First-principles data

G0W0+BSE predicts that C6HCl2N3O6 in C2 (at 1.5 GPa) has an exciton binding energy (lowest direct state) of 3.217 eV and a first bright exciton energy EX of 4.044 eV.
rVV10 gives VHfS2Se2 in #164 a cell parameter a of 3.575 Å, a unit-cell edge length c of 11.94 Å, a density of 5.673 g/cm³ and an average nearest-neighbor distance of 2.552 Å.
WC gives CuCr5Se8 in F-43m (+1.2% biaxial strain in the (001) plane) a density of states N(E) averaged over approximately EF ± 0.4 eV of 0.301 states/eV per atom, a spin polarization near the Fermi level of 92.78 % and a maximum local spin moment of 3.478 μ_B.
optB88-vdW gives IrRbCsCl4Br2 in #119 ((001) biaxial strain, ε = +2.4%) (remark: doubtful: the smearing may have much effect on the result) a magnetic moment of 0.0 μ_B/atom.
SevenNet-l3i5 (machine-learned potential) predicts that Pb4AgAu3 in #160 has a lowest q = 0 optical phonon frequency ν_opt (minus sign if imaginary) of -28.44 cm-1.
MS-PBEl predicts that CoZrTiSi2 in #12 (remark: doubtful: it includes the strain energy of another functional's geometry) has a formation enthalpy of -0.8 eV per atom.
DFT-HSE06 gives Mg4Y3Sr in #123 a density of states N(E) averaged over approximately EF ± 0.2 eV of 0.874 states/eV per atom, a Hill-averaged shear modulus GH of 20.87 GPa, a Young's modulus (Voigt–Reuss–Hill average) of 52.52 GPa, an elastic constant C11 of 83.11 GPa, an elastic constant C12 of -1.03 GPa and an elastic constant C13 of 28.90 GPa.
r2SCAN+D3(BJ) predicts that C20H10N2 in #2 (P = 4 GPa) has a mean atomic volume of 8 Å3/atom. Experimentally, C20H10N2 (P-1) at ambient pressure has a volume of 10.24 Å³/atom (100 K, diffraction).
MACE-MPA-0 (machine-learned potential) predicts that rocksaline MoMgN2 (+1.5% shear deformation between [11-20] and [0001]) has an E_strain of 0.664 meV atom⁻¹ and a shear stress τ of 1.407 GPa.
DFT-PBEsol gives Ni3Ru3GeSi5 in #99 a lowest q = 0 optical phonon frequency ν_opt (minus sign if imaginary) of 62.83 cm-1.
r2SCAN+rVV10 predicts that Pb2HgO2Cl2 in C2/m (+2.4% biaxial strain in the (010) plane) has a median of the optical transition energies of 6.595 eV, an E_strain of 3.478 meV atom⁻¹ and an avg. in-plane stress (+ = tension) of 1.208 GPa.
DFT-PBEsol gives Al2In3As2Sb3 in #8 ((001) biaxial strain, ε = +2%) an E_strain of 6.103 meV atom⁻¹ and an avg. in-plane stress (+ = tension) of 1.618 GPa.
TM predicts that L12 In3U (remark: not the ground state) has a magnetic moment of 0.7 μ_B/atom.
PET-OMat-S (machine-learned potential) gives SnLi4SiS6 in #8 a Hill-averaged shear modulus GH of 15.69 GPa, a Young's modulus (Voigt–Reuss–Hill average) of 40.80 GPa, a ν_VRH of 0.300, a vL (polycrystal) of 4.777 km s⁻¹, a polycrystalline shear wave velocity of 2.551 km s⁻¹ and a Debye temperature from elastic constants of 307.2 K.
DFT-r2SCAN gives Hg2Cu2Ca3P4 in #164 a mean atomic volume of 20 Å3/atom.
HSE06+BSE gives C4H5F3O3 in #2 (P = 3 GPa) an exciton binding energy (lowest direct state) of 3.850 eV, a first bright exciton energy EX of 5.446 eV and a n(589 nm) with excitonic effects of 1.612.
DFT (LDA) predicts that InNi2Ce in #225 (keeping the CeAu2In lattice) has a density of states N(E) averaged over approximately EF ± 0.2 eV of 1.751 states/eV per atom, an average band velocity magnitude at EF of 2.167 10⁵ m/s and a maximum local spin moment of 0.000 μ_B.
HSE06+D3(BJ) predicts that C20H12I2N4O4 in #9 (remark: doubtful: the cell isn't fully relaxed) has a formation enthalpy of -0.1 eV per atom.
DFT-HSE06 gives Sn2Si4C5Ge in #25 (P = 15 GPa) a mean atomic volume of 12 Å3/atom.
DFT-r2SCAN gives Ag4SiGeS6 in P1 (+2% uniaxial strain along [100]) a mean atomic volume of 22 Å3/atom.
mBEEF predicts that ZnPb4SeTe4 in #160 has a computed VBM–CBM gap of 0.9 eV.
CAM-B3LYP predicts that TeAsBr in #12 (remark: doubtful: the k-mesh, or the interpolation on it, may be too coarse) has a computed VBM–CBM gap of 3.4 eV.
vdW-DF gives InLaSe2 in #160 a computed VBM–CBM gap of 1.4 eV.
PET-OMAD-S (machine-learned potential) gives TaLiS3 in #62 ((010) biaxial strain, ε = +1%) an E_strain of 0.951 meV atom⁻¹ and an avg. in-plane stress (+ = tension) of 0.900 GPa.
DFT-HSE06 gives CsTaAs2O8 in C2/m a me* of 1.05 m0.
DFT-PBE gives Al11NiNdHo2 in #44 a cell parameter a of 4.148 Å, a b-axis lattice constant of 12.34 Å and a unit-cell edge length c of 11.30 Å.
DFT-r2SCAN predicts that Ge3Sn4C5 in #156 has a mean atomic volume of 16 Å3/atom.
DFT-HSE06 gives Mg2Pb3Se5 in #166 (keeping the Pb3Cd2Se5 lattice) a computed VBM–CBM gap of 1.0 eV.
TASK predicts that PbCaCs2Br6 in #225 has a computed direct band gap of 5.347 eV.
SevenNet-0+D3(BJ) (machine-learned potential) gives TeI4 in #141 (under biaxial strain of +2.4% in the (001) plane, other dimensions fixed) an E_strain of 3.991 meV atom⁻¹ and an avg. in-plane stress (+ = tension) of 0.553 GPa.
DFT-PBEsol predicts that Ba2ZrNbO6 in P4/mmm has a mean atomic volume of 14 Å3/atom.
PBEsol+DMFT predicts that MoP in #187 ((11-20) biaxial strain, ε = -1%) has a maximum PM-phase persistent d-shell moment of 0.061 μ_B, a largest instantaneous d-electron local moment of 1.712 μ_B and a quasi-particle mass in units of the bare band mass of 1.089.